DFT results

Formula & Space group & Case & observed & Theory & Remark & Result \\
\hline
TiPSe & Immm, No. 71 & - & - & r²SCAN+rVV10 & - & density of states within about 0.2 eV of the Fermi level 0.164 states/eV per atom \\
Hf₂TiAu₉ & P3̄m1, No. 164 & - & - & MACE-MPA-0 (machine-learned potential) & - & volume 18.4 Å³/atom \\
LaIrAs & I4₁md, No. 109 & - & band gap 0 eV (a metal, no gap) & revTPSS & - & theoretical band gap 0.00 eV \\
HgPbSe₂ & P4̄m2, No. 115 & - & - & DFT-r2SCAN & - & volume 34.5 Å³/atom \\
SrLuPt₂Ga₂ & P3̄m1, No. 164 & - & - & DFT-HSE06 & - & density of states within about 0.2 eV of the Fermi level 0.431 states/eV per atom \\
CsCaP & P4/nmm, No. 129 & - & - & SCAN0 & - & theoretical smallest direct gap 3.465 eV \\
Y₂In₂GaN₅ & R3̄m, No. 166 & -2.25% equibiaxial strain in (101̄0) & - & GW (G0W0 from HSE06) & - & theoretical smallest direct gap 2.554 eV \\
HfZr₃CN₃ & Pmm2, No. 25 & - & - & HSE03 & - & theoretical band gap 0.00 eV \\
Sr2Pd3Ge & R-3m & - & - & DFT-PBEsol & - & formation energy -0.69 eV/atom \\
Zr₂Si & I4/mcm, No. 140 & - & volume 19.29 Å³/atom (diffraction) & DFT (LDA) & - & volume 18.5 Å³/atom \\
W₂TiC₂Si & Cm, No. 8 & - & - & SevenNet-l3i5 (machine-learned potential) & doubtful: it relaxed to a cell whose proportions differ from the given one's by over 8% & shear modulus (Hill average) 70.91 GPa; Young's modulus (Hill average) 192.6 GPa; Poisson's ratio (Hill average) 0.358; longitudinal speed of sound in a polycrystal 5.446 km/s; transverse speed of sound in a polycrystal 2.559 km/s; elastic Debye temperature 375.1 K \\
ordered RbIBr₁.₅Cl₀.₅ & R3m, No. 160 & - & - & DFT-r2SCAN & - & mean electronic relative permittivity 3.453; long-wavelength refractive index (mean over directions) 1.858; birefringence (extraordinary less ordinary index) 0.583 \\
Na₂AuCoO₄ & Pm, No. 6 & - & - & DFT-HSE06 & - & largest spin moment on one atom 1.785 μB \\
Au₂ZnSiS₄ & I4̄2m, No. 121 & - & - & PET-OMAD-S (machine-learned potential) & - & lowest optical phonon at the zone centre (negative if imaginary) -27.22 cm⁻¹ \\
ordered In₀.₂₅Ga₀.₇₅Te₀.₇₅Se₀.₂₅ & P3m1, No. 156 & - & - & HSE06+D3 & - & theoretical band gap 1.20 eV \\
Se & C2/m, No. 12 & - & Se (P21/c): volume 28.47 Å³/atom (173 K, diffraction) & PET-MAD-S 1.6+D3(BJ) (machine-learned potential) & - & volume 29.7 Å³/atom \\